DFT results

4H-silicon carbide, initial space group P63mc by revTPSS (remark: doubtful: it includes the strain energy of another functional's geometry) -> enthalpy of formation -0.4 eV atom⁻¹; vs measured: formation enthalpy = -66.6 kJ/mol (4H)
rock-salt VC (Fm-3m) by SCAN -> bulk modulus K 337 GPa
lead bromide (P6_3mc) by rev-vdW-DF2 -> atomic volume 36 Å3/atom; vs measured: PbBr2 (Pnma): volume = 30.34 Å³/atom (diffraction)
In2Al2N3P (Pmm2) by rev-vdW-DF2 -> atomic volume 15 Å3/atom
Al4P3As (Amm2) by GFN1-xTB (tight binding) -> GH 35.64 GPa, Young's modulus (Voigt–Reuss–Hill average) 91.37 GPa, Poisson's ratio (Voigt–Reuss–Hill average) 0.282, HV (empirical estimate) 5.382 GPa, longitudinal sound velocity vl (polycrystalline) 6.625 km/s, transverse wave speed cT in a polycrystalline solid 3.652 km/s
InGa3O6 (R3), +3% biaxial strain in the (0001) plane by GFN1-xTB (tight binding) -> atomic volume 11 Å3/atom
In3GaN4 (P3m1), +0.8% axial strain in the [0001] direction by PET-OMat-S (machine-learned potential) -> total energy per atom referenced to zero strain 0.566 meV/atom, uniaxial stress σ (positive in tension) 1.567 GPa
Si3GeC2 (Cc), biaxial ε∥ = +2.4%, (001) plane by r2SCAN -> longest Si bond length in the first coordination shell 2.075 angstrom, perpendicular strain ε⊥ along the (001) normal -0.521 %
WMoTe4 (P2_1/m), biaxial ε∥ = +1.6%, (001) plane by PBEsol -> density of electronic states g(E) within roughly 0.4 eV on either side of the Fermi level 0.349 states/eV per atom
Zn3SSeTe (P3m1), under biaxial strain of +3% in the (11-20) plane, other dimensions fixed by PBE -> average distance from each atom to its closest neighbor 2.512 angstrom, shortest Se–neighbor distance in the first coordination shell 2.531 angstrom, longest Se bond length in the first coordination shell 2.561 angstrom
15R-zinc sulfide by PBE (remark: without LO-TO splitting) -> ω_max(Γ) 326 cm-1; vs measured: ZnS (F-43m): highest zone-centre phonon = 277.5 cm⁻¹ (16 K, Raman scattering)
cubic perovskite cesium germanium bromide by SCAN -> harmonic average of the effective mass of holes over crystal directions 0.060 m0